Computed values

MgCdSe2 [P-6m2]; GGA-PBEsol (remark: doubtful: the gap is so narrow that the bands may be crossed or inverted); calculated energy gap 0.13 eV
orthorhombic Pd5Al [Cmmm, no. 65]; PET-OMat-S (machine-learned potential); ΔE_f -0.45 eV atom⁻¹
η-AuSn4 [Ccce, no. 68], +1% biaxial strain in the (001) plane; GGA-PBEsol; average volume per atom 25.1 Å³ per atom [experiment: unstrained AuSn4 (Aea2): volume 24.84 Å³/atom (diffraction)]
LaAg5Se4 [C2/m], +0.8% biaxial strain in the (100) plane; r²SCAN; lattice parameter along the a axis 8.562 angstrom; unit-cell parameter b 14.50 angstrom; unit-cell parameter c 4.438 angstrom; ρ 6.668 g cm⁻³; average nearest-neighbor distance 2.686 angstrom; minimum distance from La to its nearest neighbors 3.011 angstrom
rhombohedral magnesium metastannate (MgSnO3) [R32, no. 155]; DFT-LDA (remark: doubtful: it includes the strain energy of another functional's geometry); ΔE_f -2.43 eV atom⁻¹
orthorhombic BaYb2NiO5 [Immm, no. 71], -0.75% uniaxial strain along [001]; r²SCAN (remark: 4f moments left out); magnetic moment 0.22 μB per atom
hexagonal MgNb2B6 [P6/mmm, no. 191]; AM05; DOS near E_F (about ±0.2 eV) 0.162 states/eV per atom
Sr2AuAsO6 [C2/m]; r²SCAN; average volume per atom 13.2 Å³ per atom
BaMoS3 [Pm-3m]; PET-MAD-S 1.6 (machine-learned potential); longitudinal acoustic velocity (polycrystalline average) 5.461 km s⁻¹; S-wave velocity of the polycrystalline material 2.896 km s⁻¹; θ_D from elastic constants 345.4 K
monoclinic ZrSn3S8 [Cm, no. 8]; r2SCAN-L (remark: doubtful: it includes the strain energy of another functional's geometry); ΔE_f -0.79 eV atom⁻¹
monoclinic Cd5ZnS2Te4 [Cm, no. 8], +1.5% biaxial strain in the (001) plane; HSE; calculated energy gap 1.34 eV
tetragonal Rh5Fe [P4/mmm, no. 123]; r²SCAN (remark: not the ground state); magnetic moment 0.55 μB per atom